Calculated properties

Ga2AlPAs2 [No. 8], -2% equibiaxial strain in (001) by HSE06@PBE => calculated E_g 1.86 eV
HfZr3S8 [No. 215] by DFT-r2SCAN => E_f -1.58 eV per atom
In2Al3P2As3 [No. 160] by DFT-PBE => E_f -0.39 eV per atom
Hf2Ag [No. 139], at p = 6 GPa by MACE-MPA-0 (machine-learned potential) (remark: without LO-TO splitting) => ω_max(Γ) 165 cm⁻¹
Ge2CO2, 2D sheet, +3% in-plane biaxial strain by PBE0@PBE => EA 5.05 eV
CuPbAlAs2 [Pmmm] by DFT-r2SCAN (remark: doubtful) => total density of states (TDOS) at E_F 0.290 states/eV per atom
CaMgSi (calcium magnesium silicide) [No. 62], [001] axis strained uniaxially by +2.4% by DFT-r2SCAN (remark: without LO-TO splitting) => ω_max(Γ) 297 cm⁻¹
Sc2YAl2N5 [No. 166] by DFT (LDA) => E_f -1.92 eV per atom
O3-type NaRuO2, under uniaxial strain of -4.5% in the [0001] direction, other dimensions fixed by DFT-PBE => largest single-site spin moment (m_max) 0.828 μB, E_strained − E_unstrained 13.36 meV atom⁻¹, tension-positive uniaxial stress -8.277 GPa
PbZrO3 (lead zirconium oxide) [No. 99], +2.4% equibiaxial strain in (100) by DFT-r2SCAN (remark: doubtful) => harmonic average of the effective mass of holes over crystal directions 0.614 m₀
BaHgO2 [No. 166] by AM05 => calculated E_g 2.42 eV
MnFeNi6 [No. 25] by revPBE => magnetic moment 1.17 μB per atom
Co2NiSi6 [I4/mmm], -1% biaxial strain in the (100) plane by DFT-PBE => mean atomic volume 12.8 Å³/atom
Zn4Se3Te [No. 25] by DFT-PBEsol => Voigt–Reuss–Hill shear modulus 27.40 GPa, modulus of elasticity (Hill average) 71.46 GPa, ν (Hill average) 0.304, polycrystalline longitudinal sound velocity 4.215 km/s, isotropic aggregate V_S 2.237 km/s
Ni4Si3Ge [Pm], +1% uniaxial strain along [100] by GFN1-xTB (tight binding) (remark: doubtful: it relaxed to a cell whose proportions differ from the given one's by over 8%) => mean atomic volume 13.8 Å³/atom
SiC (carborundum) [No. 166], [11-20] axis strained uniaxially by -1.6% by MEAM (force field) => mean atomic volume 9.7 Å³/atom; vs experiment: unstrained SiC (27-layer polytype, R3m): volume 10.34 Å³/atom (diffraction)
antiperovskite Cr3GaN [Pm-3m] by DFT-PBE => DOS within ~0.2 eV of E_F 1.044 states/eV per atom
CoCu [No. 156], -0.75% equibiaxial strain in (0001) by optB88-vdW => DOS within ~0.2 eV of E_F 0.734 states/eV per atom, spin polarization near E_F -53.38 %, largest single-site spin moment (m_max) 1.554 μB, E_strained − E_unstrained 1.321 meV atom⁻¹, mean biaxial stress (tension positive) -2.771 GPa
HfTa3Si4 [No. 25] by DFT-PBE => cell length a 3.346 Å, b-axis lattice constant 8.027 Å, lattice constant c 4.931 Å, mass density 10.45 g cm⁻³, mean distance to the closest neighbouring atom 2.675 Å, smallest first-neighbour distance of hafnium 2.730 Å
Ga3AlAs2Sb2 [No. 25] by PET-OMAD-S (machine-learned potential) => wavenumber of the lowest-lying optical phonon at the Brillouin zone centre (negative if imaginary) 53.02 cm⁻¹
Ga2TeSe, sheet, +2% biaxial strain in its plane by DFT-PBEsol (remark: doubtful) => VBM depth below vacuum 5.72 eV
rock-salt LiCl [Fm-3m] by PBE0@PBE => calculated smallest valence-to-conduction band gap at the same k-point 8.662 eV; vs experiment: optical gap 8.6 eV (lowest absorption peak)
W2Mo2Se5Te3 [No. 156], [11-20] axis strained uniaxially by -3% by HSE06@PBE (remark: doubtful: the k-points may have missed a band edge, or a crossing of bands) => calculated smallest valence-to-conduction band gap at the same k-point 1.352 eV
double perovskite Ba2MnMoO6 [Fm-3m] by MS2 => magnetic moment 0.10 μB per atom
CdAsTe3 [C2/m], -3% biaxial strain in the (001) plane, other dimensions held by PBE+D3(BJ) (remark: doubtful) => E_strained − E_unstrained 12.70 meV atom⁻¹
Fe5Rh4Co [No. 83] by DFT-PBE => DOS within ~0.2 eV of E_F 0.901 states/eV per atom, spin polarization near E_F -76.60 %, largest single-site spin moment (m_max) 3.209 μB
rock-salt YAs [Fm-3m], -2.25% uniaxial strain along [001], other dimensions held by DFT-PBEsol => mean distance to the closest neighbouring atom 2.808 Å, smallest first-neighbour distance of arsenic 2.808 Å, maximum distance from As to its first-shell neighbors 2.873 Å
PbSnTe2 [Pmm2] by DFT-r2SCAN => mean atomic volume 33.9 Å³/atom
AgBr, sheet by DFT-PBE => VBM depth below vacuum 6.42 eV
Ti2NBr [No. 25] by DFT-PBE => E_f -0.85 eV per atom
In4C2TeSe [No. 160] by DFT-PBEsol => E_f 0.45 eV per atom
SnSSe [P21/m], -0.8% biaxial strain in the (100) plane by PBE+D3(BJ) => cell length a 5.965 Å, b-axis lattice constant 3.727 Å, lattice constant c 6.441 Å, mass density 5.328 g cm⁻³, mean distance to the closest neighbouring atom 2.625 Å, smallest first-neighbour distance of tin 2.586 Å